Computed values

| crystal | symmetry | case | measured | theory | calculated band gap [eV] |
|---|---|---|---|---|---|
| CoC<sub>2</sub>N<sub>2</sub>S<sub>2</sub> | C2/m, no. 12 | under 2 GPa | CoC2N2S2 (C2/m) at ambient pressure: band gap = 3.2 eV (powder, diffuse reflectance) | HSEsol | 2.44 |